Simulation summary

Formula & Space group & System & Functional & Static dielectric constant ε$_0$ & expt. \\
\hline
kyawthuite (BiSbO$_4$) & C2/c & - & DFT (PBEsol) & 22 & static permittivity = 20.1 (powder, dielectric measurement at 1 MHz) \\
trigonal SbI$_3$ & - & (0001)-plane biaxial strain: +2% & PBE+D3(BJ) & 17 & unstrained SbI3 (R-3): static permittivity = 9.1 (293 K, at 375 MHz) \\